Within GFN1-xTB (tight binding), CuPt-ordered GaInP2 (+3% biaxial strain in the (0001) plane, other dimensions held) is found to have a total energy per atom referenced to zero strain of 20.61 meV per atom and a mean in-plane stress (negative in compression) of 4.248 GPa.
Within GGA-PBE, CaSO4 in F-43m (+2% uniaxial strain along [111], other dimensions held) is found to have a total energy per atom referenced to zero strain of 1.351 meV per atom and a stress along the uniaxial loading direction (positive for tension) of 1.140 GPa.
Within GGA-PBE, VCaS3 in P4mm, no. 99 (spins alternating (110) planes) is found to have a theoretical band gap of 0.00 eV.
MgPbS2 in R-3m, no. 166 was studied in GGA-PBEsol, where its mass density equals 5.709 g/cm3, its mean nearest-neighbor separation equals 2.716 Å, its a-axis lattice constant equals 3.898 Å, its lattice parameter c equals 19.60 Å and its average of the 6 shortest interatomic distances from the Mg site equals 2.645 Å.
Within GGA-PBEsol, SnZrPb2O6 in Amm2, no. 38 (-2% biaxial strain in the (001) plane) is found to have an effective mass of electrons of 0.33 m₀.
Within GGA-PBE, Al2PSb in R3m (+2% biaxial strain in the (0001) plane) is found to have a lowest optical phonon frequency at Γ (imaginary shown as negative) of 76.18 cm⁻¹.
Within rev-vdW-DF2, Al2GaSc2N5 in C2/m, no. 12 (on the lattice of Sc2InAl2N5) is found to have an effective mass of electrons of 0.49 m₀.
Fe2YLaO6 in P-3m1, no. 164 was studied in GGA-PBEsol (remark: not the ground state), where its net magnetic moment μ equals 0.81 μ_B/atom.
Hf3SiNb2N6 in P-3m1, no. 164 was studied in GGA-PBEsol, where its N(E) within ~0.4 eV of EF equals 0.338 states/eV per atom.
Sb2RuFeO6 in C2/m, no. 12 (at 20 GPa) was studied in GGA-PBE, where its volume equals 11.0 Å3/atom.
Within r²SCAN+D3(BJ), Zn2MgO3 in P63mc, no. 186 is found to have a theoretical direct gap Eg,dir of 1.788 eV. Experimentally, Zn2MgO3 (alloy, P63mc) has a band gap of 3.99 eV (film, optical transmission).
H4AlNF4 in I4/mcm, no. 140 was studied in DFT-LDA, where its volume equals 7.7 Å3/atom. In the lab, H4AlNF4 (P42/mbc) shows a volume of 8.12 Å³/atom (diffraction).
Within DFT-LDA, CoLuTeSe in P3m1, no. 156 is found to have a mass density of 9.650 g/cm3, a mean nearest-neighbor separation of 2.555 Å, an a-axis lattice constant of 3.736 Å, a lattice parameter c of 6.272 Å and an average of the 7 shortest interatomic distances from the Lu site of 2.872 Å.
Ga2ZnSiO6 in I4/m, no. 87 was studied in r²SCAN+D3(BJ), where its effective mass of electrons equals 0.31 m₀.
ZrCo2 in Fd-3m was studied in EAM (force field), where its volume equals 13.9 Å3/atom. As measured, it has a volume of 13.89 Å³/atom (diffraction).
HfTaV4 in R-3m was studied in AM05 (remark: doubtful), where its N(E) within ~0.4 eV of EF equals 1.472 states/eV per atom.
Cu4CdZnSn2S8 in P-42m was studied in GGA-PBEsol, where its volume equals 20.1 Å3/atom.
MoWSe4 in P-6m2, no. 187 (-0.75% uniaxial strain along [0001]) was studied in PBE+D3(BJ), where its volume equals 19.7 Å3/atom.
Y3LaO6 in R3, no. 146 (-1.2% biaxial strain in the (0001) plane) was studied in GGA-PBEsol, where its effective mass of electrons equals 0.54 m₀.
Within PET-OMAD-S (machine-learned potential), Ga4N2PAs in I-42m is found to have a volume of 15.9 Å3/atom.
HfPtPd2Ge2 in P2/m was studied in PET-OMAD-S (machine-learned potential), where its volume equals 15.9 Å3/atom.
Within GGA-PBE, Co3PdSi8 in R-3m, no. 166 (at 7.5 GPa) is found to have an a-axis lattice constant of 3.771 Å, a lattice parameter c of 38.09 Å, a mass density of 5.392 g/cm3, a mean nearest-neighbor separation of 2.276 Å and an average of the 8 shortest interatomic distances from the Pd site of 2.463 Å.
Within GFN1-xTB (tight binding), Mo2Nb2S7Se in P3m1, no. 156 is found to have a N(E) within ~0.4 eV of EF of 0.509 states/eV per atom.
Within GGA-PBE, PdNiSi2 in Pmc21 (-2% biaxial strain in the (100) plane) is found to have a N(E) within ~0.2 eV of EF of 0.243 states/eV per atom, a total energy per atom referenced to zero strain of 6.839 meV per atom and a mean in-plane stress (negative in compression) of -3.832 GPa.